Crystal	Space group	System	observed	Method	Remark	Result
BeAg2GeSe4	I-4, tetragonal	-	-	HSE06	-	calculated widest DOS gap near the Fermi level EF 1.695 eV; calculated E_LUMO − E_HOMO 1.695 eV
Ca2YAg	P4mm, tetragonal	-	-	PBEsol	-	N(E) within ~0.4 eV of EF 1.137 states/eV per atom
NpN	Fm-3m	-	saturation moment per atom 0.7 μB (NaCl type, extrapolated to 0 K)	PBEsol+SOC	-	magnetic moment 1.1 μB/atom
HfZr2TiS2O6	C2, monoclinic	-	-	r²SCAN	doubtful	hole effective mass (harmonic mean over directions) 0.970 m_e
ZrVO4	C2/m, monoclinic	F substituting for O (F_O) (site 2 of 4), x_F = 12.5%	-	PBEsol	-	cell spin magnetic moment 3 Bohr magnetons; largest on-site spin moment 1.443 Bohr magnetons
MnPtSe2S2	P2/m, monoclinic	-	-	r²SCAN	not the ground state; doubtful: it includes the strain energy of another functional's geometry	E_f -0.6 eV/atom
Fe4Cu3CdO12	Im-3	neutral Cu-on-Fe antisite, 40-atom cell	-	r²SCAN	doubtful	avg. 1NN radial relaxation around the defect (+ outward, − inward) 0.079 angstrom; maximum host-atom displacement 0.081 angstrom
chalcopyrite AgGaSe2	-	Rh substituting for Ag (RhAg), 1 out of 8	undoped AgGaSe2 (I-42d): band gap 1.7 eV (optical absorption edge)	HSE12	-	calculated widest DOS gap near the Fermi level EF 1.176 eV; calculated E_LUMO − E_HOMO 1.176 eV; cell spin magnetic moment 0.001 Bohr magnetons; largest on-site spin moment 0.001 Bohr magnetons
Zr2Sn	-	(100) film, about 8 Å thick, with Ge for the outermost Sn	-	HSE06	-	work function 3.2 eV
SrCaAuAg(110) slab	F-43m, cubic	film thickness 7.9 Å	-	r²SCAN	-	surface energy 0.6 J m⁻²
Hf4AlC2Sb	P-6m2, hexagonal	-	-	mBEEF	-	N(E) within ~0.4 eV of EF 0.358 states/eV per atom
Sc2S3	Fddd, orthorhombic	Li substituting for Sc (LiSc) (site 1 of 2), 1 out of 16	-	r²SCAN	-	length of lattice vector a 7.393 angstrom; cell parameter along the b axis 10.39 angstrom; unit-cell parameter c 22.15 angstrom; ⟨d⟩ from the doped site to its 6 NNs 2.615 angstrom; relative change in mean atomic volume -0.404 %